{"compound": "Rb7K2Pt2C4I5", "space_group": "C2/m", "method": "r2SCAN+rVV10", "shear modulus G [GPa]": 10, "modulus of elasticity in tension [GPa]": 25}
{"compound": "Cu3Fe8GeO16", "space_group": "P-4m2", "method": "r2SCAN+U", "remark": "the magnetic order is undecided", "net magnetization [μ_B/atom]": 0.04}
{"compound": "La4Y2O9", "space_group": "C2/m", "system": "(20-1) surface", "method": "r2SCAN", "γ_surf [J/m2]": 0.75}
{"compound": "Ag2OF", "space_group": "C2/m", "method": "r2SCAN", "calculated electronic band gap [eV]": 0.00}
{"compound": "(001)-oriented LiHg2InS4 surface", "space_group": "I-42m", "method": "r2SCAN+rVV10", "γ_surf [J/m2]": 0.35}
{"compound": "SiO2", "space_group": "Ia-3d", "measured": "SiO2 (amorphous): band gap 8.9 eV (approximate)", "method": "HSE06", "calculated electronic band gap [eV]": 7.58}
{"compound": "Sc2Fe3Rh", "space_group": "R-3m", "method": "r2SCAN", "highest magnetic moment on any atom [μB]": 2.77, "magnetic polarization J [T]": 0.84, "absolute spin polarisation at the Fermi level [%]": 33, "ferromagnetic stabilization energy relative to the lowest competing magnetic order [meV per magnetic atom]": 183}
{"compound": "Zr6MnRu3Al2O2", "space_group": "R-3m", "method": "r2SCAN", "mean atomic volume [Å^3/atom]": 15.7}
{"compound": "CoPb", "space_group": "P6/mmm", "method": "r2SCAN", "calculated density [g/cm³]": 11.48, "signed distance to the hull of all other phases (positive above) [meV atom⁻¹]": 378, "E_coh [eV/atom]": 3.39, "N(E_F) [per eV per atom]": 0.58}
{"compound": "diphosphorus pentoxide", "space_group": "P21", "measured": "P2O5 (amorphous): bulk modulus 24.8 GPa (293 K)", "method": "r2SCAN+rVV10", "bulk modulus B [GPa]": 31}
{"compound": "bismuth oxyfluoride", "space_group": "I-4", "measured": "BiOF (P4/nmm): optical gap 3.67 eV (from a Tauc plot for an indirect gap, at an unstated temperature, by diffuse reflectance, on a powder)", "method": "DD-RSH-CAM with spin-orbit coupling", "calculated electronic band gap [eV]": 5.53}
{"compound": "α-aluminium sulfide", "method": "derived from r2SCAN and from the RPA on formation and cohesion (on r2SCAN's orbitals)", "random-phase approximation energy of formation relative to the DFT value [eV/atom]": -0.10}